PET-MAD-S 1.6 (machine-learned potential) gives monoclinic In₃Ga₃Sb₅As in No. 8 an enthalpy of formation of -0.25 eV per atom. PBE+D3 gives the neutral V_Cd defect in trigonal CdZnO₂ in No. 156 (36-atom cell, chemical potentials of the pure elements) (remark: doubtful: it includes the strain energy of another functional's geometry) a formation energy E_f of 5.14 eV. RPBE predicts that trigonal Hf₅TiN₆ in No. 164 has an incompressibility of 246 GPa. r2SCAN predicts that spinel MgGa2O4 in Fd-3m has a calculated width of the largest electronic gap close to EF of 3.733 eV and a calculated electronic gap between occupied and empty levels of 3.733 eV. r2SCAN+D3(BJ) predicts that the Nb_Mo defect (next to 6 Se) in trigonal Mo₂SSe₃ in No. 156 (Nb doping level: 12.5%) has a unit-cell parameter a of 3.291 Å, a unit cell dimension c of 12.70 Å, an average of the 6 shortest interatomic distances from the doping site of 2.552 Å and a per-atom volume change ΔV/V0 of 0.466 %. PBE+D3(BJ) gives a two-dimensional structure of monoclinic BiSb₃Te₆ in No. 6 (thickness of 2 layers) an average nearest-neighbor distance of 3.024 Å, a thickness excluding van der Waals radii of 17.46 Å and an average layer-to-layer distance of 10.02 Å. PBE predicts that the (10-10) surface of Pd5Ni in P-3m1 (7.2 Å film) has a D(E) averaged from about 0.2 eV below to about 0.2 eV above EF of 1.845 states/eV per atom, a spin polarisation near the Fermi level of -45.54 % and a maximum local spin moment of 0.962 Bohr magnetons. HSE06 predicts that a two-dimensional structure of Ga₂SeS (remark: doubtful) has an EA of 3.16 eV. PBE predicts that the (010) face of monoclinic Cd₃HgS₂Se₂ in No. 8 (slab thickness = 6.5 Å) has an ionization energy of 5.81 eV. PBE gives the (100) face of β-Ga₂O₃ in No. 12 (slab thickness = 18.2 Å) a surface energy per unit area of 0.47 J/m². LDA gives rhombohedral Y₂Ni₂SiTe in No. 160 (remark: without LO-TO splitting) a highest optical phonon frequency at Γ of 283 cm-1. PBE gives monoclinic Sr₂HfZrO₆ in No. 12 an excess enthalpy over a mechanical mixture of Imma SrHfO₃ and Imma SrZrO₃ of -0.055 meV per atom. PBEsol predicts that rhombohedral Hg₃Zn₂SeTe₄ in No. 160 has an enthalpy of formation of -0.23 eV per atom. MACE-MPA-0 (machine-learned potential) predicts that the (10-10) surface of Fe2Si in P-3m1 (10.1 Å film) has a surface energy per unit area of 2.27 J/m². RPBE predicts that tetragonal YSc₂InN₄ in No. 119 has a conduction-band effective mass of 0.30 m_0. PBE0 gives the neutral Al_As defect (site 4 of 6) in rhombohedral Al₇PAs₆ in No. 160 (56 atoms/cell) (remark: doubtful) a net spin magnetic moment per cell of 2 Bohr magnetons. LDA gives the (11-20) surface of MgBeO2 in P3m1 (13.5 Å film) (remark: doubtful: it includes the strain energy of another functional's geometry) a surface energy per unit area of 1.03 J/m². rev-vdW-DF2 predicts that orthorhombic PAsO₄ in No. 62 has a conduction-band effective mass of 1.17 m_0. optB88-vdW gives the (010) surface of Nb2Mo3 in C2/m (13.5 Å film) a work function φ of 4.72 eV. PET-OMAD-S (machine-learned potential) predicts that orthorhombic MoB₄ in No. 71 has a cell volume per atom of 8.4 Å^3/atom. PBE predicts that hexagonal LiMgCo₁₂P₈ in No. 187 has a cell volume per atom of 11.3 Å^3/atom. SevenNet-0 (machine-learned potential) predicts that trigonal CdZn₅Se₆ in No. 156 has a cell volume per atom of 24.7 Å^3/atom. SevenNet-l3i5 (machine-learned potential) gives PbSeO3 in P21/m a cell volume per atom of 17.1 Å^3/atom. In experiments on it, the volume is 15.93 Å³/atom (diffraction). EAM (force field) predicts that antifluorite Mg₂Pb has a cell volume per atom of 30.6 Å^3/atom. When it is measured, the volume is 26.62 Å³/atom (diffraction). PBEsol predicts that the (11-20) face of trigonal LaYO₃ in No. 164 (slab thickness = 3.8 Å) has an average nearest-neighbor distance of 2.162 Å, a height difference between the highest and lowest nuclei in the film of 2.091 Å and a smallest interatomic separation of 2.092 Å. PBE+D3(BJ) predicts that the Cl_Te defect (next to 3 Ta) in trigonal TaW₃S₆Te₂ in No. 156 (substitution level 1/6) has a D(E) averaged from about 0.4 eV below to about 0.4 eV above EF of 0.160 states/eV per atom. PBE gives the Ga_Ge defect (site 3 of 3) in rhombohedral Ge₃Si₅ in No. 160 (substitution level 1/12) a substitution energy of 0.49 eV. PBE gives wurtzite InN in No. 186 a unit-cell parameter a of 3.583 Å, a unit cell dimension c of 5.791 Å, a mass per unit volume of 6.647 g/cm^3, an average nearest-neighbor distance of 2.184 Å and a smallest interatomic separation of 2.184 Å. Experimentally, it has a = 3.545, c = 5.703 Å (wurtzite, polycrystal, c-axis oriented) and a density of 6.81 g/cm³ (wurtzite, 300 K). PBE+D3 gives the (110) face of tetragonal CsKF₂ in No. 123 (slab thickness = 11.7 Å) a surface energy per unit area of 0.24 J/m². PBEsol gives cubic LiPdGa₂ in No. 225 a unit-cell parameter a of 6.083 Å. In experiments on LiPdGa2 (Fm-3m), a = 6.055 Å (diffraction). rev-vdW-DF2 predicts that the (100) face of FeB-type HfSi in No. 62 (slab thickness = 6.8 Å) has a work function φ of 3.23 eV. PBEsol gives the (11-20) face of trigonal InAuNiSn in No. 156 (slab thickness = 4.1 Å) a surface energy per unit area of 1.05 J/m².